First-principles data

1. hexagonal WO3 (P6/mmm, No. 191), under uniaxial strain of +1% in the [1-100] direction: DFT-PBEsol volume 15.2 Å³/atom; vs lab value: unstrained WO3 (P6/mmm): volume 14.99 Å³/atom (diffraction)
2. orthorhombic Ga2AlAs3 (Imm2, No. 44), under uniaxial strain of +0.8% in the [010] direction: DFT-PBE volume 23.8 Å³/atom
3. rhombohedral HgGeO3 (R32, No. 155), (0001) plane strained biaxially by -2%: PET-MAD-S 1.6 (machine-learned potential) volume 11.4 Å³/atom
4. 4H-SiC (P6_3mc, No. 186), at 2.5 GPa: PET-MAD-S 1.6 (machine-learned potential) volume 10.2 Å³/atom; vs lab value: SiC (24-layer polytype, R3m) at ambient pressure: volume 10.37 Å³/atom (diffraction)
5. orthorhombic TiNbCu4 (Amm2, No. 38), (001) plane strained biaxially by -0.5%: DFT-PBEsol volume 13.2 Å³/atom
6. tetragonal WMoO6 (P4/n, No. 85): DFT-r2SCAN volume 13.6 Å³/atom
7. trigonal TiSn2SiO8 (P3m1, No. 156), at 4 GPa: PET-MAD-S 1.6+D3(BJ) (machine-learned potential) volume 23.3 Å³/atom
8. Sc3InN4 (I4/mmm): PET-MAD-S 1.6 (machine-learned potential) volume 11.7 Å³/atom
9. anti-CdCl2-type Cs2O (R-3m), -1.2% biaxial strain in the (0001) plane: MS2 volume 34.6 Å³/atom; vs lab value: unstrained Cs2O (R-3m): volume 33.10 Å³/atom (diffraction)
10. trigonal Tl3Al3P3SbAs2 (P31m, No. 157), at 2 GPa: PET-MAD-S 1.6 (machine-learned potential) volume 25.4 Å³/atom
11. CuPt-ordered InAlP2 (R3m, No. 160): GFN1-xTB (tight binding) volume 23.8 Å³/atom
12. orthorhombic Sr3CrMnO7 (Aea2, No. 41): PBE+U volume 12.6 Å³/atom
13. La2S2Te (I4/mmm), at 2 GPa: DFT-PBE volume 29.6 Å³/atom
14. orthorhombic GaAl2PAs2 (Imm2, No. 44): DFT-PBE volume 22.6 Å³/atom
15. rhombohedral HgSiSb2 (R3m, No. 160), at 3 GPa: DFT-PBE volume 30.3 Å³/atom
16. rock salt ZrN: AM05 volume 11.8 Å³/atom; vs lab value: volume 11.99 Å³/atom (diffraction)
17. tetragonal InCuO (P4_322, No. 95), at 3 GPa: DFT-r2SCAN volume 17.2 Å³/atom
18. YTlOSe (Pmm2): DFT-PBEsol volume 27.8 Å³/atom
19. half-Heusler MgAuSn (F-43m), at 1.5 GPa: DFT-PBEsol volume 21.6 Å³/atom; vs lab value: MgAuSn (F-43m) at ambient pressure: volume 21.95 Å³/atom (diffraction)
20. CdCaF4 (Cmmm): PET-MAD-S 1.6 (machine-learned potential) volume 15.5 Å³/atom
21. cubic AgTe (F-43m, No. 216): DFT-PBE volume 31.7 Å³/atom; vs lab value: AgTe (Pnma): volume 25.74 Å³/atom (diffraction)
22. monoclinic Sr2InTaO6 (C2/m, No. 12), (100) plane strained biaxially by +3%: DFT-PBE volume 14.4 Å³/atom; vs lab value: unstrained Sr2InTaO6 (C2/m): volume 13.61 Å³/atom (diffraction)
23. Ag (R-3m), at 2 GPa: optB88-vdW volume 17.7 Å³/atom; vs lab value: Ag (Fm-3m) at ambient pressure: volume 16.87 Å³/atom (diffraction)
24. Hf2ZrTiN4 (P2/m), -1.5% biaxial strain in the (001) plane: DFT-PBEsol volume 10.8 Å³/atom
25. monoclinic RuCoNi2Si8 (P2/m, No. 10), (001) plane strained biaxially by -2.4%: DFT-PBE volume 13.3 Å³/atom
26. hexagonal InCuGa2O4 (P-6m2, No. 187), (10-10) plane strained biaxially by +1.6%: PBE+U volume 12.6 Å³/atom
27. cubic Ni2InSn (Fm-3m, No. 225): optB88-vdW volume 16.1 Å³/atom
28. monoclinic InAl3P2Sb2 (Pm, No. 6): PBE+D3 volume 26.0 Å³/atom
29. tetragonal NaLiH2 (P4/mmm, No. 123), (001) plane strained biaxially by -2%: PBE+D3(BJ) volume 10.2 Å³/atom
30. orthorhombic Sn2CSi5 (Cmm2, No. 35), at 3 GPa: DFT-r2SCAN volume 19.8 Å³/atom
31. trigonal InGa2P3 (P3m1, No. 156), at 8 GPa: GFN1-xTB (tight binding) volume 21.4 Å³/atom
32. MgAgCu (Imma), +1% uniaxial strain along [010]: EAM (force field) volume 17.5 Å³/atom